r2SCAN+D4 predicts that tantalum selenide (Ta37Se30) (No. 6) has a formation energy of -0.66 eV/atom. r2SCAN gives rubidium scandium sulfide (RbSc4S6) (No. 11) a shear modulus of 23 GPa and a Young's modulus of 58 GPa. r2SCAN+rVV10 predicts that radium tin oxide (RaSnO3) (No. 194) has a volume of 15.0 Å³/atom. r2SCAN+U predicts that CoSbO4 (No. 109) has a density of 6.27 g/cm³. r2SCAN gives SnSbF5 (No. 9) a shear modulus of 10 GPa and a Young's modulus of 24 GPa. HSE06 predicts that LiSr4B3N6 (No. 229) has a calculated least direct gap of 4.17 eV. r2SCAN+rVV10 predicts that monoclinic double perovskite Sr2CaMoO6 has a volume of 13.7 Å³/atom. In the lab, Sr2CaMoO6 (P21/c) shows a volume of 13.79 Å³/atom (diffraction). r2SCAN+rVV10 gives magnesium tin selenide (Mg2SnSe4) (No. 227) a density of 4.68 g/cm³, an energy above competing phases of 52 meV/atom and a cohesive energy of 3.52 eV/atom. r2SCAN predicts that iron cobalt silicide (Fe8Co2Si) (No. 12) has a calculated band gap of 0.00 eV. r2SCAN gives intermetallic La3OsIr2In3 (No. 189) a net magnetic moment of 0.00 μB/atom. r2SCAN gives AuIn3As2Te2 (No. 115) a formation energy of -0.33 eV/atom. r2SCAN+rVV10 gives a (10-12) slab of zirconium titanium carbide (Zr2TiC2) (No. 164) a work function of 3.63 eV. r2SCAN, with faces that a learned potential relaxed and DFT didn't predicts that Zr4Co2C (Fd-3m) has a formation energy of a 5 nm particle, from slabs that a learned potential relaxed and DFT didn't of -0.084 eV per atom. r2SCAN predicts that fluorite-type PtGa2 has a net magnetic moment of 0.00 μB/atom. r2SCAN+rVV10 gives MgSnN2 (I41/amd) a formation energy of -0.50 eV/atom. r2SCAN gives palladium phosphide (PdP2) (No. 15) a bulk modulus of 121 GPa. r2SCAN+rVV10 gives the (60-1) surface of Cu3Ga3Te4Se2 (C2) a surface energy of 0.56 J/m2. r2SCAN gives Li3Ti3Ta5Co8Si8(100) (No. 38) (nonmagnetic calculation) a work function of 3.98 eV. r2SCAN gives NaZr2Nb2Ge2O (P4/nmm) a formation energy of -1.12 eV/atom. r2SCAN gives the (110) surface of Ag4HgGe2S7 (Cc) a surface energy of 0.29 J/m2. G₀W₀@r2SCAN gives barium vanadium rhenium oxide (Ba2VReO8) (No. 82) a least direct gap by G0W0 from r2SCAN of 4.26 eV and an excess of the least direct gap over the band gap by G0W0 from r2SCAN of 0.02 eV. the study of a defect (r2SCAN, against HSE06's band edges) predicts that interstitial H in ordered CuGa0.5Al0.5Te2 (No. 31) has a defect's formation energy in mid-gap, under the growth that favours it of 1.60 eV. r2SCAN+U gives Ba2MoO5 (Pnma) a density of 6.12 g/cm³ and an energy above competing phases of -30 meV/atom. r2SCAN+U+rVV10 predicts that sodium cobalt oxide (Na2Co5O10) (No. 11) has a density of 4.46 g/cm³ and an energy above competing phases of 29 meV/atom.